PBEsol predicts that BiCdKCl6 [P312] has a c33 of 12.38 GPa, a c44 of 6.02 GPa, a Hill-averaged Poisson ratio of 0.327, a longitudinal sound velocity v_l (polycrystalline) of 2.534 km/s, a v_t (polycrystal) of 1.286 km/s and a Θ_D (elastic) of 136.5 K.

AM05 gives hexagonal-diamond Ge [P63/mmc] (+2.4% biaxial strain in the (11-20) plane) a strain energy of 12.43 meV/atom and a half-trace of the in-plane stress tensor (compression negative) of 3.417 GPa.

HSE06+D3(BJ) predicts that Al2GaTe3 [C2/m] has a formation energy of -0.40 eV per atom.

PET-OMAD-S (machine-learned potential) gives SnCuRuTi [I-4m2] a formation energy of -0.30 eV per atom.

rVV10 gives WMoSe2Te2 [P3m1] a mean atomic volume of 23.8 Å³/atom.

HSEsol+SOC gives GaCuAgIr [F-43m] a calculated energy gap of 0.00 eV.

r2SCAN+D3(BJ) gives Sn3Ga4GeSe4 [Cm] (remark: doubtful: it includes the strain energy of another functional's geometry) a formation energy of -0.28 eV per atom.

PET-MAD-S 1.6 (machine-learned potential) gives Ga2Pt3Sr [P6/mmm] a mean atomic volume of 18.4 Å³/atom.

MS-PBEl gives Al3Rh2Ti [P4/mmm] (biaxial ε_∥ = +1.5%, (001) plane) an electronic density of states near the Fermi level (within about 0.2 eV) of 0.386 states/eV per atom, a strain energy of 4.922 meV/atom and a half-trace of the in-plane stress tensor (compression negative) of 3.600 GPa.

In experiments on Nb3Si (Pm-3m), the volume is 18.79 Å³/atom (diffraction). PBEsol predicts that A15 Nb3Si [Pm-3n] has a mean atomic volume of 16.2 Å³/atom.

optB88-vdW gives ZrLaC [Pmmn] an electronic density of states near the Fermi level (within about 0.2 eV) of 0.880 states/eV per atom.

r2SCAN+D3(BJ) gives AlNb2C [R-3m] (biaxial ε_∥ = +3%, (0001) plane) an electronic density of states near the Fermi level (within about 0.2 eV) of 0.477 states/eV per atom, an average v_F of 4.705 10⁵ m/s, a strain energy of 24.54 meV/atom and a half-trace of the in-plane stress tensor (compression negative) of 8.907 GPa.

r²SCAN gives Ag2IrMg6 [P-3m1] a mass per unit volume of 5.586 g/cm^3, a nearest-neighbor distance averaged over all atoms of 2.735 Å, an a-axis lattice constant of 4.664 Å, a c-axis length of 8.736 Å and an average distance from the Ag site to its 14 nearest neighbors of 3.053 Å.

WC gives Cu3GeN [Pm-3m] a mean atomic volume of 12.4 Å³/atom.

r2SCAN+D3(BJ) predicts that Zr3SSe5 [P3m1] (at a pressure of 2 GPa) (remark: without LO-TO splitting) has a highest optical phonon frequency at Γ of 324 cm⁻¹.

PBEsol predicts that Cd3ZnCa4Si4 [Imm2] (remark: doubtful: the cell and its end members may not have kept one structure) has a ΔE_mix vs. P63/mmc CaZnSi and P63/mmc CaCdSi of 8.583 meV/atom.

BLYP gives InPt2Zn [Pmm2] a formation energy of -0.37 eV per atom.

In the lab, unstrained Cu2ZnSnSe4 (I-42m) shows a volume of 22.93 Å³/atom (diffraction). LDA gives Cu2ZnSnSe4 [I-42m] (-1% biaxial strain in the (110) plane) a mean atomic volume of 21.8 Å³/atom.

r²SCAN predicts that Al3Ir [P2/c] (in the AgAl3 lattice) has an electronic density of states near the Fermi level (within about 0.2 eV) of 0.390 states/eV per atom.

Measurements on InNb3 (Pm-3n) find a volume of 18.64 Å³/atom (diffraction). PBEsol gives beta-W-type InNb3 a mean atomic volume of 18.2 Å³/atom.

r²SCAN gives stannite Cu2HgGeS4 [I-42m] a formation energy of -0.40 eV per atom.

PBEsol predicts that Zn5SSe4 [I4/mmm] has a mean atomic volume of 17.9 Å³/atom.

GFN1-xTB (tight binding) predicts that InGaN2 [Pmc21] has a mean atomic volume of 14.9 Å³/atom.

PBEsol gives K2Fr2Br3Cl [Pm] a shear modulus (VRH average) of 6.62 GPa, a VRH-averaged elastic modulus E of 17.11 GPa, a maximum zone-centre vibrational frequency of the computational cell of 123.0 cm⁻¹, a ΔE_mix vs. R-3m FrKCl2 and R-3m FrKBr2 of 3.085 meV/atom, a Hill-averaged Poisson ratio of 0.293 and a longitudinal sound velocity v_l (polycrystalline) of 2.347 km/s.

r2SCAN+rVV10 gives InAl2GaAs2PSb [Pm] (remark: doubtful: it includes the strain energy of another functional's geometry) a ΔE_mix vs. Pm GaAl3As2PSb and Pm GaIn3As2PSb of 0.322 meV/atom.

r2SCAN+rVV10 predicts that WCr3Sb8 [P422] ((110) biaxial strain, ε_∥ = -3.6%, ε_⊥ = 0) has a total magnetic moment per atom of 0.64 μ_B/atom.

PBEsol gives La2CN2O2 [P-3m1] a lowest ω_opt(Γ) (< 0 if imaginary) of 90.64 cm⁻¹, a directionally averaged lattice thermal conductivity κ_L at room temperature of 8.573 W/(m K), an in-plane (⊥ c) lattice thermal conductivity at room temperature of 10.38 W/(m K), a c-axis phonon thermal conductivity κ_ph at room temperature of 4.952 W/(m K) and an average lattice thermal conductivity of the isotopically pure crystal at room temperature of 8.573 W/(m K).

r2SCAN+rVV10 predicts that Y2RuNiZn [Imm2] has an electronic density of states near the Fermi level (within about 0.2 eV) of 0.620 states/eV per atom.

PBEsol gives L12 Rh3Nb ((111) biaxial strain, ε_∥ = -3%, ε_⊥ = 0) an electronic density of states near the Fermi level (within about 0.2 eV) of 0.503 states/eV per atom, an average v_F of 5.729 10⁵ m/s, a strain energy of 61.80 meV/atom and a half-trace of the in-plane stress tensor (compression negative) of -25.27 GPa.

M11-L predicts that LaCoAl5 [P4/mmm] (at 4.5 GPa) has an electronic density of states near the Fermi level (within about 0.2 eV) of 0.260 states/eV per atom.

LDA predicts that Al2Au3Ca [P6/mmm] (remark: doubtful) has an electronic density of states near the Fermi level (within about 0.4 eV) of 0.416 states/eV per atom.

optB86b-vdW+U predicts that ZnHgTe2 [P3m1] (-3% biaxial strain in the (11-20) plane) (remark: doubtful: the gap is so narrow that the bands may be crossed or inverted) has a calculated energy gap of 0.03 eV.